Computed values

Compound  Space group  Case  expt.  Theory  Remark  Result
Ti₃C₂Ta  P6₃/mmc, No. 194  -  -  PBEsol  -  formation energy from the elements -0.63 eV/atom
CsLiSnBr₆ (cesium lithium tin bromide)  P312, No. 149  -  -  DD-r2SCANH  -  computed energy band gap 4.86 eV
Cr-Co-Zn compound Cr₃Co₄Zn  R-3m, No. 166  -  -  HSE06  doubtful: the cell isn't fully relaxed  electronic density of states near the Fermi level (within about 0.2 eV) 0.558 states/eV per atom; spin polarization near EF 14.44 %; maximum atom-resolved spin moment 3.490 Bohr magnetons
Sr-In-Bi compound SrIn₄Bi₂  C2/m, No. 12  -  -  PBEsol  -  mean bond length between the Sr site and its 12 nearest neighbours 3.500 Å
Au2Ga2Te3Se  C2  -  -  r2SCAN  -  cell volume per atom 28.7 Å3/atom
Ca₂SnGeSe₄  P2/m, No. 10  -2.25% biaxial strain in (001), no Poisson relaxation  -  r2SCAN  without LO-TO splitting  maximum zone-center phonon frequency (no LO-TO splitting) 234 1/cm
Ta-Cr compound TaCr₂  Fd-3m, No. 227  +1% [111] uniaxial strain  unstrained TaCr2 (P63/mmc): volume 14.11 Å³/atom (diffraction)  BEEF-vdW  -  cell volume per atom 13.9 Å3/atom
Al₂HfO₅ (aluminum hafnium oxide)  C2/c, No. 15  -  -  PBEsol  -  low-frequency dielectric constant 18.0
HfNi₂Si₂ (hafnium nickel silicide)  I4/mmm, No. 139  -1% [001] uniaxial strain  -  HSE06  -  electronic density of states near the Fermi level (within about 0.2 eV) 0.332 states/eV per atom; strain energy 0.618 meV/atom; uniaxial stress (+ tensile, − compressive) -1.635 GPa
Y-Zr-Cu compound Y₄ZrCu  P4/mmm, No. 123  -  -  PBEsol  -  bulk modulus B 54 GPa
Al₂PSb  R3m, No. 160  pressurized to 4 GPa  -  LDA  doubtful: the gap is so narrow that the bands may be crossed or inverted  computed min. direct gap 0.533 eV
NaCd₂GaSe₂S₂  Fmm2, No. 42  -  -  N12  -  average electron effective mass 0.17 m₀
Co-Pd-Ni compound CoPdNi₄  F-43m, No. 216  -  -  MACE-MPA-0 (machine-learned potential)  -  cell volume per atom 12.2 Å3/atom
wolframite-type InVO₄  -  -1.5% equibiaxial strain in (100)  -  PBEsol  -  strain energy 3.764 meV/atom; ⟨σ∥⟩ (tension positive) -3.707 GPa
chalcopyrite CuGaSe₂  I-42d, No. 122  -0.8% [100] uniaxial strain  unstrained CuGaSe2 (chalcopyrite, I-42d): band gap 1.7 eV (direct)  DD-RSH-CAM  -  computed min. direct gap 1.787 eV
Lu₃C (lutetium carbide)  Immm, No. 71  -  -  PBEsol  -  transverse sound velocity vt of the polycrystalline aggregate 2.137 km s⁻¹; Debye temperature from elastic constants 251.6 K
Sr₄SbPBr₂  I-4m2, No. 119  -  -  r2SCAN  -  cell volume per atom 34.3 Å3/atom
Heusler MnCo₂Sn  -  +3% equibiaxial strain in (001)  -  r2SCAN  -  min. optical phonon freq. at Γ (imag. as negative) 185.9 1/cm
Ba₃GaO₅ (barium gallium oxide)  I4/mcm, No. 140  -  -  WC  -  computed energy band gap 0.00 eV
LiZnN  F-43m  -  volume 9.67 Å³/atom (diffraction)  PBEsol  -  cell volume per atom 9.5 Å3/atom
BaIn2O4  Fd-3m  at 1.5 GPa  BaIn2O4 (P21/c) at ambient pressure: volume 14.68 Å³/atom (diffraction)  PBEsol  -  cell volume per atom 15.8 Å3/atom
Sc2O2S  P-3m1  -  -  MACE-MPA-0+D3(BJ) (machine-learned potential)  -  bulk modulus B 129 GPa
Ti-V-Al compound TiVAl₂  P4/mmm, No. 123  -  -  GAM  -  formation energy from the elements -0.34 eV/atom
Li3P  Pm-3n  -  Li3P (P63/mmc): volume 14.63 Å³/atom (167 K, diffraction)  PBEsol  doubtful  cell volume per atom 13.1 Å3/atom
α-SnS  -  -1.5% equibiaxial strain in (001)  -  LDA  without LO-TO splitting  maximum zone-center phonon frequency (no LO-TO splitting) 283 1/cm
GaAl₃BP₅  R3m, No. 160  +2% equibiaxial strain in (0001)  -  DD-PBE0  -  computed min. direct gap 1.436 eV
SnZrSi₂O₇  C2, No. 5  -  -  r2SCAN  doubtful  harmonic mean of the directional hole effective masses 1.957 m₀
NbC (niobium carbide)  P-62m, No. 189  -  NbC (Fm-3m): band gap 0 eV (a metal, no gap)  HSE06  -  computed energy band gap 0.00 eV
H2MgO2  Cm  -  H2MgO2 (P-3m1): volume 8.15 Å³/atom (diffraction)  MACE-MPA-0 (machine-learned potential)  -  cell volume per atom 8.1 Å3/atom
Li₂TlI₃ (lithium thallium iodide)  P-4m2, No. 115  -  -  r2SCAN  doubtful: two programs disagree under PBEsol  birefringence n∥ − n⊥ relative to the optic axis -0.068
Co6N  P-31m  -  -  PBEsol+SOC  -  computed energy band gap 0.00 eV
MgHg₂Be₂S₅ (magnesium mercury beryllium sulfide)  Imm2, No. 44  -  -  HSE06  -  computed min. direct gap 1.793 eV